Computed values

Within PET-OMAD-S (machine-learned potential), Ta2VMoP4 in Pm (+2% uniaxial strain along [010]) is found to have an average volume per atom of 14.9 Å^3/atom.
Within MACE-MPA-0 (machine-learned potential), T′-lanthanum copper oxide in No. 139 (pressurized to 2 GPa) is found to have an average volume per atom of 14.4 Å^3/atom. In experiments on La2CuO4 (Cmce) at ambient pressure, the volume is 13.63 Å³/atom (diffraction).
Within PBE+D2, ZB gallium monoarsenide (biaxial ε_∥ = -2.4%, (001) plane) (remark: doubtful) is found to have an average in-plane normal stress (+ tensile, − compressive) of -3.282 GPa.
ZrS in P4/nmm (-2.25% biaxial strain in the (001) plane, other dimensions held) was studied in DFT (PBEsol), where its electronic density of states near the Fermi level (within about 0.2 eV) equals 0.630 states/eV per atom.
ordered GaAs₀.₇₅P₀.₂₅ in No. 8 was studied in DFT (PBEsol), where its harmonic mean of the directional hole effective masses equals 0.127 m_e.
A sheet of VS2 was studied in DFT (PBE), where its net magnetization equals 0.33 μB/atom.
PdAgCo₂ in No. 187 (uniaxial strain ∥ [11̄00]: -0.8%) was studied in DFT (PBE), where its average volume per atom equals 13.9 Å^3/atom.
Within Stillinger-Weber (force field), ordered CdS₀.₅Se₀.₅ in No. 160 (biaxial ε_∥ = +1.5%, (0001) plane) is found to have an average volume per atom of 26.8 Å^3/atom.
SnCdO₂ in No. 99 was studied in DFT-LDA, where its E_f equals -1.06 eV atom⁻¹.
Within r2SCAN+rVV10, MgTiO3 in Cm (remark: doubtful: it includes the strain energy of another functional's geometry) is found to have an E_f of -3.21 eV atom⁻¹. In experiments on MgTiO3 (geikielite, R-3), the formation enthalpy is -375.8 kcal/mol.
Within PET-OMat-S (machine-learned potential), SnCu₂Ag in No. 216 (pressurized to 8 GPa) is found to have an average volume per atom of 15.3 Å^3/atom.
ZnNa₂GeO₄ in No. 20 was studied in DFT (PBEsol), where its E_f equals -1.77 eV atom⁻¹.
CoTi in No. 221 (pressurized to 4 GPa) was studied in WC (remark: doubtful), where its net magnetization equals 0.32 μB/atom.
GaV₆Si in No. 200 (biaxial ε_∥ = +1.5%, (001) plane) was studied in DFT (PBE), where its electronic density of states near the Fermi level (within about 0.2 eV) equals 1.631 states/eV per atom, its highest spin magnetic moment among all atomic sites equals 0.000 Bohr magnetons, its energy difference ΔE with respect to the unstrained lattice equals 4.822 meV atom⁻¹ and its average in-plane normal stress (+ tensile, − compressive) equals 3.532 GPa.
Within MS2, cubic perovskite rubidium triiodoplumbate is found to have an average volume per atom of 49.3 Å^3/atom.
Within PBEsol+D3(BJ), ordered HgS₀.₅Se₀.₅ in No. 156 (remark: doubtful: it includes the strain energy of another functional's geometry) is found to have an E_f of -0.17 eV atom⁻¹.
FePI in No. 31 (uniaxial strain ∥ [010]: +1%) was studied in DFT (PBEsol), where its average volume per atom equals 17.8 Å^3/atom.
Hg₂CdSTe₂ in No. 156 was studied in DFT (PBEsol), where its arithmetic mean of the Voigt and Reuss shear moduli equals 13.68 GPa, its E_VRH equals 37.29 GPa, its stiffness matrix element C11 equals 67.29 GPa, its stiffness matrix element C12 equals 35.08 GPa, its stiffness matrix element C13 equals 31.78 GPa and its stiffness matrix element C33 equals 75.69 GPa.
Within DFT (PBE), ordered PtPdSi₁.₅Ge₀.₅ in No. 6 is found to have an E_f of -0.57 eV atom⁻¹.
Within PBE+D3(BJ), MoSSe in P3m1 is found to have an arithmetic mean of the Voigt and Reuss shear moduli of 43.03 GPa, an E_VRH of 103.7 GPa, a stiffness matrix element C11 of 207.2 GPa, a stiffness matrix element C12 of 46.63 GPa and a stiffness matrix element C13 of 12.16 GPa.
Within DFT-LDA, ordered Hf₀.₂₅Ti₀.₇₅O₂ in No. 115 (keeping the HfZr₃O₈ lattice) is found to have a calculated direct band gap of 2.019 eV.
Ni₃Pt in No. 10 was studied in revTPSS, where its net magnetization equals 0.53 μB/atom. As measured, Ni0.75Pt0.25 (alloy) has a saturation moment per atom of 0.44 μB.
Sc₂Ge₂Te₅ in No. 164 (ordered P3̄m1 structure with 14% unlike-atom pairs) was studied in rev-vdW-DF2, where its average volume per atom equals 28.6 Å^3/atom.
Within DFT (PBEsol), SnSi₂O₆ in No. 5 (biaxial ε_∥ = +1.5%, (001) plane) is found to have a lattice parameter a of 9.320 Å, a b lattice parameter of 4.938 Å, a c lattice constant of 5.649 Å, a ρ_calc of 3.460 g/cm³, a mean NN distance of 1.670 Å and a minimum distance from O to its nearest neighbors of 1.632 Å.
Ni₃Ti₄P₈ in No. 115 (biaxial ε_∥ = -2.4%, (001) plane) was studied in AM05, where its electronic density of states near the Fermi level (within about 0.4 eV) equals 0.455 states/eV per atom.
Within PBE+D3(BJ), titanium disulphide in No. 205 is found to have a polycrystalline transverse sound velocity of 3.279 km s⁻¹ and a θ_D from elastic constants of 423.0 K. When TiS2 (P-3m1) is measured, the Debye temperature is 234 K (calorimetric, from T^3 term below 7 K, low-temperature heat capacity).
Sn3Ge3Si4 in Imm2 (+0.75% biaxial strain in the (001) plane) was studied in DFT (PBEsol), where its average volume per atom equals 25.5 Å^3/atom.
Within PET-MAD-S 1.6 (machine-learned potential), Rb2S3 in Cmc21 (on the lattice of Cs2S3) (remark: without LO-TO splitting) is found to have a highest Γ-point phonon frequency of 452 cm-1.
SnAl₂SrO₆ in No. 121 was studied in DFT (PBEsol), where its electron band mass equals 0.31 m_e.
ordered W₀.₅Mo₀.₅SSe in No. 8 ((100) plane strained biaxially by +1%, remaining dimensions unchanged) was studied in PBE0@PBE, where its calculated direct band gap equals 2.219 eV. As measured, W0.5Mo0.5SSe (alloy, P63/mmc) has an optical gap of 1.74 eV (nanostructure, UV-Vis absorbance).
A sheet of molybdenum(IV) sulfide (uniaxial strain ε_xx = -1%, x ∥ shortest lattice vector) was studied in PBE+SOC, where its valence band maximum below the vacuum level equals 5.87 eV.
Within r2SCAN meta-GGA, fluorite-type CoSi2 in Fm-3m (+2.4% biaxial strain in the (001) plane, other dimensions held) (remark: without LO-TO splitting) is found to have a highest Γ-point phonon frequency of 323 cm-1.